MoSSe, sheet, +1% biaxial strain in its plane
functional: PBEsol
mean nearest-neighbor separation: 2.437 Å
vertical height h between the lowest and highest atoms: 3.480 Å
minimum first-shell coordination distance d_min of S: 2.387 Å
d_max from S to its first coordination shell: 2.402 Å

TiMoRu2Si2 (space group Pmc21)
functional: PBE
mean atomic volume: 14 Å3/atom

lanthanum dititanate (space group Cmc21), (001) plane strained biaxially by +1%
functional: PBEsol
calculated band-gap energy: 2.7 eV
experimental value: unstrained La2Ti2O7 (layered perovskite, P21): band gap 4.05 eV (powder, UV-Vis diffuse reflectance)

TiTaCo2 (space group P4/mmm)
functional: PBE
incompressibility: 205 GPa

B1 magnesium monosulfide
functional: B3LYP
calculated smallest direct gap: 5.434 eV

AuAg3In2 (space group P-6m2), keeping the AuCu3In2 lattice
functional: PBEsol
mean nearest-neighbor separation: 2.640 Å
average first-shell bond length around the Ag site: 2.884 Å

zinc monoxide
functional: PBE+D3(BJ)
modulus of rigidity (Hill average): 39.42 GPa
aggregate Young's modulus Y (VRH): 107.7 GPa
single-crystal elastic constant C11: 188.3 GPa
single-crystal elastic constant C12: 114.7 GPa
single-crystal elastic constant C13: 94.14 GPa
experimental value: shear modulus 44.2 GPa, Young's modulus 123.5 GPa (polycrystal, 298 K), C11 207 GPa (hexagonal, single crystal, 293 K, ultrasonic), C12 121.1 GPa (single crystal, 300 K), C13 105.1 GPa (single crystal)

ZrRu3C (space group Pm-3m), at 6 GPa
functional: PBE
softest optical mode frequency at q = 0 (negative if unstable): 160.8 cm^-1